compound  space group  case  functional  remark  result  expt.
CaNi₃Al₂  P6/mmm  under an applied pressure of 4 GPa  DFT (PBEsol)  doubtful  density of states N(E) averaged over approximately EF ± 0.2 eV 0.386 states/eV per atom  -
Ba6ZrSe5S3  Fmm2  -  DFT (PBEsol)  -  lowest zone-centre optic mode frequency (negative when imaginary) 37.87 cm⁻¹; ε∞ (isotropic average) 5.351; direction-averaged n(0) 2.313  -
CaCo₂Ge₂  Fmmm  -  DFT (PBEsol)  doubtful: it relaxed to a cell whose proportions differ from the given one's by over 8%  mean atomic volume 15.6 Å³ per atom  -
ScAgCuAl  F4̄3m  -  HSEsol  -  bulk modulus B 112 GPa  -
ordered Cd₀.₂₅Zn₀.₇₅Se₀.₅Te₀.₅  Cm  -  DFT (PBEsol)  -  formation enthalpy -0.49 eV per atom  -
AuCu₃Zn₄  P4/mmm  -  DFT (r2SCAN)  without LO-TO splitting  highest-frequency Γ mode without LO–TO splitting 209 cm⁻¹  -
Ga₅AlP₆  P3m1  -  r2SCAN+rVV10  -  mean atomic volume 20.1 Å³ per atom  -
PdZnSb2  P-3m1  -  DFT (PBEsol)  -  mean atomic volume 21.1 Å³ per atom  -
VAgAl₂  P4/mmm  -  hybrid DFT (HSE06)  -  density of states N(E) averaged over approximately EF ± 0.2 eV 0.259 states/eV per atom  -
TaNb₃PN₃  Cm  -  PET-OMAD-S (machine-learned potential)  -  G_Hill 159.1 GPa; E_VRH 398.1 GPa; max. Γ phonon freq. (computed cell) 542.4 cm⁻¹; mixing enthalpy with respect to Cm TaNb₃P₄ and Cm TaNb₃N₄ 166.1 meV atom⁻¹; Poisson's ratio (Voigt–Reuss–Hill average) 0.251; longitudinal wave velocity of the polycrystalline aggregate 7.176 km s⁻¹  -
ZnP₂  Pna2₁  -  DFT (PBEsol)  -  harmonic average of the effective mass of holes over crystal directions 0.385 mₑ; G_Hill 44.85 GPa; E_VRH 112.8 GPa; Poisson's ratio (Voigt–Reuss–Hill average) 0.258; longitudinal wave velocity of the polycrystalline aggregate 6.140 km s⁻¹  ZnP2 (P21/c): hole mass = 4.27 m_e (along a, exciton reflectivity and transmission spectra); ZnP2 (P43212): shear modulus = 39.3 GPa (by ultrasound, on a single crystal)
Nb₃MoCN₂  Immm  -  DFT (r2SCAN)  -  density of states N(E) averaged over approximately EF ± 0.2 eV 0.373 states/eV per atom  -
Zr2Fe2Al  C2/m  -  rev-vdW-DF2  -  density of states N(E) averaged over approximately EF ± 0.4 eV 0.906 states/eV per atom  -
ordered In₀.₅Ga₀.₅F₃  R3̄  -  SCAN  doubtful: it includes the strain energy of another functional's geometry  formation enthalpy -2.81 eV per atom  -
VReSb₄  Cm  -  AM05  -  mean atomic volume 20.7 Å³ per atom  -
ordered CaAs₀.₂₅P₂.₇₅  P1  biaxial ε∥ = +2%, (100) plane  DFT-LDA  -  theoretical Eg 0.99 eV  -